DFT results

PET-MAD corrected by r²SCAN, by classical dynamics at 300 K run on TlTaWO6 [Ima2] finished: linear thermal expansion at 300 K in dynamics under a potential corrected by DFT = 2.4 10⁻⁶/K
r²SCAN+rVV10 run on LaPdAs [P6_3/mmc] finished: net magnetic moment = 0.00 μB/atom
r²SCAN+rVV10 run on Ta3As2O10F [C2] finished: bulk modulus = 63 GPa
r²SCAN+U run on MnSc2O4 [Fd-3m] finished: calculated band gap = 3.50 eV
r²SCAN+U run on Mn3GaO6 [Ia-3] finished: formation energy = -2.06 eV/atom
r²SCAN run on Ti2(CN2)N2 [P-3m1] finished: volume = 10.5 Å³/atom
r²SCANh run on Ag2TeS3 [Cc] finished: calculated least direct gap = 2.27 eV, density = 5.12 g/cm³, energy above competing phases = -31 meV/atom
DD-r²SCANH with spin-orbit coupling run on RbAl(SeO4)2 [C2/m] finished: excess of the least direct gap over the band gap by DD-r2SCANH = 0.30 eV
GGA-PBE run on Ba2EuI5Br [P1] finished: net magnetic moment = 0.78 μB/atom
HSE run on BaIBr [P-62m] finished: calculated least direct gap = 4.35 eV; vs observed: BaIBr (Pnma): optical gap 5.3 eV (78 K)
GGA-PBE run on KSbSe2 [P2/c] finished: volume = 34.6 Å³/atom; vs observed: KSbSe2 (P-1): volume 30.48 Å³/atom (diffraction)
HSE run on AgSO4 [Ibam] finished: volume = 15.4 Å³/atom
r²SCAN run on Nb2AgC [P6_3/mmc] finished: volume = 15.2 Å³/atom
GGA-PBE run on TaCoB2 [Pnma] finished: formation energy = -0.64 eV/atom
r²SCAN+U run on Li2CrO3 [C2/c] finished: volume = 8.2 Å³/atom
HSE run on AgTaO3 [R-3c] finished: calculated band gap = 3.41 eV